First-principles data

revTPSS gives FeCoNi2B2 (Fmm2) a computed energy band gap of 0.00 eV.

DFT-LDA gives rutile MgF2 (P42/mnm) (-1.5% uniaxial strain along [100]) a computed lowest direct bandgap of 6.774 eV. In experiments on unstrained MgF2 (P42/mnm), the band gap is 12.4 eV (reflectance).

r²SCAN gives tetragonal ordered W0.75Mo0.25O3 (P4/mmm, tetragonal) (+2.4% biaxial strain in the (110) plane, other dimensions held) a mean NN distance of 1.930 Å, a minimum distance from W to its nearest neighbors of 1.925 Å and a longest W–neighbour distance in the first coordination sphere of 1.948 Å.

r²SCAN predicts that monoclinic MnSb2VO6 (C2/c, monoclinic) has a computed E_g sampled on the k-grid (possibly larger than the full-zone gap, set to 0 when less than 0.1 eV) of 0.34 eV.

SevenNet-l3i5 (machine-learned potential) predicts that rhombohedral ZrCu (R-3m, rhombohedral) (remark: doubtful: it relaxed to a cell whose proportions differ from the given one's by over 8%) has an E_form of 0.19 eV per atom.

SevenNet-0 (machine-learned potential) gives monoclinic LaScCu2O4 (C2/m, monoclinic) an E_form of -2.33 eV per atom.

GGA-PBEsol gives CuPt-ordered GaP0.5As0.5 (on the lattice of Al2PAs) a VRH shear modulus G of 47.29 GPa, a Hill-averaged Young's modulus of 116.3 GPa, a C11 of 142.5 GPa, a C12 of 40.72 GPa and a C13 of 31.97 GPa.

PET-MAD-S 1.6 (machine-learned potential) gives rhombohedral Li2GeMoS6 (R-3, rhombohedral) a lowest zone-centre optic mode frequency (negative when imaginary) of -122.5 cm^-1.

SevenNet-l3i5 (machine-learned potential) predicts that orthorhombic CuInSe2 (Pmn2_1, orthorhombic) (-1% biaxial strain in the (010) plane) has a strain energy per atom of 1.249 meV per atom and a half-trace of the in-plane stress tensor (compression negative) of -0.770 GPa.

SCAN gives rhombohedral Ru2NiCu (R3m, rhombohedral) (on the lattice of Co2NiCu) a D(E) averaged from about 0.2 eV below to about 0.2 eV above E_F of 0.878 states/eV per atom and a mean Fermi velocity ⟨v_F⟩ of 3.894 10⁵ m/s.

GGA-PBE gives tetragonal ordered PbHf0.5Ti0.5O3 (P4/mmm, tetragonal) (on the lattice of Pb2HfZrO6) a computed lowest direct bandgap of 1.722 eV.

PET-OMat-S (machine-learned potential) predicts that rhombohedral ordered GeS0.5Se0.5 (R-3m, rhombohedral) has a lowest zone-centre optic mode frequency (negative when imaginary) of -116.8 cm^-1.

r²SCAN gives orthorhombic FeTaO4 (F222, orthorhombic) (remark: doubtful: it includes the strain energy of another functional's geometry) an E_form of -2.48 eV per atom.

r²SCAN gives a 2D sheet of ZrSSe (+3% biaxial strain in its plane) a computed lowest direct bandgap of 1.670 eV.

revPBE predicts that hexagonal KZnP (P6_3/mmc, hexagonal) has a volume per atom of 26.0 A^3/atom. In experiments on it, the volume is 24.48 Å³/atom (diffraction).

r2SCAN+rVV10 predicts that trigonal In2Al4N5Sb (P3m1, trigonal) has a D(E) averaged from about 0.4 eV below to about 0.4 eV above E_F of 0.104 states/eV per atom.

rev-vdW-DF2 gives orthorhombic BaPbSn2O6 (Amm2, orthorhombic) (+1.6% biaxial strain in the (001) plane) a volume per atom of 14.5 A^3/atom.

r²SCAN gives trigonal NbW2MoS8 (P3m1, trigonal) (remark: doubtful) a D(E) averaged from about 0.4 eV below to about 0.4 eV above E_F of 0.181 states/eV per atom.

GGA-PBEsol gives Cu2ZnSiS4 (Pmn21) (-2.4% biaxial strain in the (001) plane) a strain energy per atom of 11.39 meV per atom and a half-trace of the in-plane stress tensor (compression negative) of -4.253 GPa.

PBE0@PBE predicts that tetragonal Pb2ZrSnO6 (P4/mmm, tetragonal) has a computed lowest direct bandgap of 4.215 eV.

GGA-PBEsol predicts that monoclinic TiGe2O6 (C2, monoclinic) (+3% uniaxial strain along [001]) (remark: doubtful) has an orientationally averaged effective hole mass (harmonic average) of 4.648 m₀.

GGA-PBE predicts that tetragonal ZrWO5 (I4mm, tetragonal) (remark: without LO-TO splitting) has a maximum zone-center phonon frequency (no LO-TO splitting) of 991 cm^-1.

PET-OMAD-S (machine-learned potential) predicts that cubic LiRhAl2 (Fm-3m, cubic) has an E_form of -0.70 eV per atom.

rev-vdW-DF2 predicts that hexagonal InScAsI (P-6m2, hexagonal) (at 2 GPa) has a relative volume change of -9.751 %.

PW91 gives ZrSiO4 (I41/amd) (+1.5% biaxial strain in the (100) plane) a computed lowest direct bandgap of 4.699 eV.

DFT-LDA predicts that NaS (P63/mmc) (at 6 GPa) has a computed energy band gap of 1.20 eV.

GGA-PBEsol predicts that a 2D sheet of CaCdCl4 has a computed lowest direct bandgap of 4.033 eV.

DFT-LDA gives monoclinic Ta2Nb4C3 (C2/m, monoclinic) (C2/m order with 39% unlike pairs) a D(E) averaged from about 0.2 eV below to about 0.2 eV above E_F of 0.391 states/eV per atom and an energy measured from that of the C2/m ordering with an unlike-pair fraction of 50% of 0.592 meV per atom.

r²SCAN gives KFe2BiAs (I4mm) (+0.75% biaxial strain in the (100) plane) a magnetic moment of 0.85 μB per atom.

r²SCAN gives monoclinic Ag2Cu3Al3 (C2/m, monoclinic) (at 6 GPa) an a of 9.243 Å, a b of 4.433 Å, a length of lattice vector c of 5.620 Å, a theoretical density of 7.423 g cm⁻³, a mean NN distance of 2.515 Å and a minimum distance from Cu to its nearest neighbors of 2.471 Å.

GGA-PBEsol gives orthorhombic HfTi2NbN4 (Pmm2, orthorhombic) (at 6 GPa) a D(E) averaged from about 0.2 eV below to about 0.2 eV above E_F of 0.373 states/eV per atom.

GGA-PBE gives orthorhombic AuFeOTe (Cmme, orthorhombic) (-1.5% biaxial strain in the (001) plane) a magnetic moment of 0.00 μB per atom.